Task: estimate the DFT (r2SCAN) result for YCo₂Si₂ [No. 12].
Answer: volume 14.6 Å³/atom

Q: What does DFT (r2SCAN) give for Sc₂TaReC₄ [No. 194]?
A: The volume is 11.2 Å³/atom.

Task: estimate the DFT (r2SCAN) result for Mn5Fe2 [C2/c].
Answer: volume 13.3 Å³/atom

Q: What does r²SCAN+rVV10 give for 1T-silicon ditelluride?
A: The volume is 27.9 Å³/atom.

Task: estimate the DFT (r2SCAN) result for SrNd₃Ti₄O₁₂ [No. 6].
Answer: volume 12.1 Å³/atom

Q: What does DFT (r2SCAN) give for AlB2-type DyGa₂?
A: The volume is 20.6 Å³/atom.
As measured, DyGa2 (P6/mmm) has a volume of 20.70 Å³/atom (diffraction).

Task: estimate the DFT (r2SCAN) result for KTaWSi₄N₈ [No. 26].
Answer: volume 11.8 Å³/atom

Q: What does r²SCAN+U give for LiAg3Ni2O6 [C2/m]?
A: The volume is 10.9 Å³/atom.

Task: estimate the DFT (r2SCAN) result for TlAgO2 [I4/mmm].
Answer: volume 17.8 Å³/atom

Q: What does DFT (r2SCAN) give for Ta3VB8 [P6/mmm]?
A: The volume is 8.8 Å³/atom.

Q: What does r²SCAN+rVV10 give for Al₇Sn₂GeSiSb₇ [No. 156]?
A: The volume is 28.9 Å³/atom.

Task: estimate the DFT (r2SCAN) result for BiInWO₆ [No. 33].
Answer: volume 13.2 Å³/atom

Q: What does DFT (r2SCAN) give for Sr₂La₃Sb₃O₁₄ [No. 166] (spin polarisation off)?
A: The volume is 14.5 Å³/atom.

Q: What does r²SCANh give for WMo2O6 [P-31m]?
A: The volume is 10.9 Å³/atom.

Task: estimate the DFT (r2SCAN) result for LiTiAlB₆ [No. 183].
Answer: volume 8.7 Å³/atom

Q: What does r²SCAN+rVV10 give for GaGeSiP [Cc]?
A: The volume is 20.5 Å³/atom.

Task: estimate the HSEsol result for SrTa₂Si₄O₁₄ [No. 38].
Answer: volume 14.0 Å³/atom

Q: What does r²SCAN+rVV10 give for La₃Al [No. 221]?
A: The volume is 30.4 Å³/atom.

Task: estimate the DFT (r2SCAN) result for Rb₄Cu₃MgF₁₂ [No. 204].
Answer: volume 13.8 Å³/atom

Q: What does r²SCAN+U give for Cu2Ta4O11 [P2/c]?
A: The volume is 12.3 Å³/atom.

Task: estimate the r²SCANh result for CaMg₂P₂ [No. 164].
Answer: volume 21.5 Å³/atom

Task: estimate the DFT (r2SCAN) result for CsGaP₂ [No. 19].
Answer: volume 27.9 Å³/atom

Q: What does r²SCAN+rVV10 give for TaNbAs2 [Imm2]?
A: The volume is 17.3 Å³/atom.

Q: What does hybrid DFT (HSE06) give for Sc₂Ga₃O₆H(OH) [No. 10]?
A: The volume is 14.1 Å³/atom.